Calculated properties

rhombohedral SrNi₁₂Si₆ (space group R-3m)
functional: DFT (r2SCAN)
unscreened plasma energy of free electrons: 2.90 eV
least unscreened plasma energy over polarisations: 2.72 eV
lowest plasmon: 17.51 eV
plasmonic quality −ε1/ε2 at 633 nm: 0.15
sunlight absorbed by an opaque piece: 44 %
daylight through a 10 nm film: 32 %

orthorhombic K₂Li(SCN)₃ (space group Pna2₁)
functional: r2SCAN shifted to the HSE06 gap
onset of direct absorption at 1 per μm: 5.73 eV
theoretical onset above band gap: 0.05 eV
onset of direct absorption at 10 per μm: 5.83 eV
direct absorption at 589 nm: 0.00 per μm
efficiency of an ideal solar cell 0.5 μm thick by direct absorption: 0.0 %

monoclinic Ba₂Sr₃Sb₄ (space group P2₁/c)
functional: r2SCAN+rVV10
gap slope with pressure: -47.2 meV/GPa
theoretical gap slope with log volume: 1.61 eV
theoretical least direct gap slope with log volume: 1.71 eV
hydrostatic bulk modulus: 34.2 GPa

tetragonal Pt₇AlSn₂ (space group I4/mmm)
functional: DFT (r2SCAN)
colour CIELAB (L*): 81
colour CIELAB (a*): 0.00
colour CIELAB (b*): 0.00
colour CIELAB (C*): 0.00

tetragonal Y₅RuAg₄ (space group P4/mmm)
functional: DFT (r2SCAN)
reflectance (450 nm): 36 %
reflectance (550 nm): 47 %
reflectance (633 nm): 51 %
reflectance (650 nm): 51 %

monoclinic VO₂ (space group C2/m)
functional: r2SCAN+U
nearest neighbours (V–O): 1.75 Å

monoclinic Dy₂CoSi₂ (space group C2/m)
functional: DFT (r2SCAN)
volume: 18.7 Å³ per atom
lab value: volume 18.75 Å³/atom (diffraction)

alpha-Mg
functional: DFT (r2SCAN)
interband ε2 (0.5 eV): 9.0
interband ε2 (0.75 eV): 99
interband ε2 (1 eV): 125
interband ε2 (1.25 eV): 41
interband ε2 (1.5 eV): 20
interband ε2 (2 eV): 6.9